| Crystal | Space group | Case | Method | Remark | Highest Γ-point phonon frequency [1/cm] | expt. |
|---|---|---|---|---|---|---|
| InGaN₂ | Pmc2₁ | +1.5% [010] uniaxial strain, lateral dimensions fixed | PET-MAD-S 1.6 (machine-learned potential) | without LO-TO splitting | 646 | - |
| MgZnO2 | Cmmm | -0.8% biaxial strain in the (001) plane | rigid-ion Morse (force field) | without LO-TO splitting | 703 | - |
| HgZnS₂ | P3m1 | -1.6% [0001] uniaxial strain | PET-MAD-S 1.6 (machine-learned potential) | without LO-TO splitting | 329 | - |
| ZrNF | F4̄3m | - | PBE | without LO-TO splitting | 503 | - |
| ScInN₂ | P4/mmm | -1% [110] uniaxial strain | PET-MAD-S 1.6 (machine-learned potential) | without LO-TO splitting | 513 | - |
| cubic SrTiO3 | Pm-3m | +1.5% uniaxial strain along [111], other dimensions held | rigid-ion Morse (force field) | without LO-TO splitting | 686 | unstrained SrTiO3 (cubic perovskite, Pm-3m): highest zone-centre phonon = 546.1 cm⁻¹ (single crystal, 300 K, FTIR reflectivity) |
| hcp Ag | - | under biaxial strain of -0.75% in the (0001) plane | SCC-DFTB (tight binding) | without LO-TO splitting | 108 | - |
| YSc | P6̄m2 | +2.4% biaxial strain parallel to (0001), zero out-of-plane strain | PBE | without LO-TO splitting | 184 | - |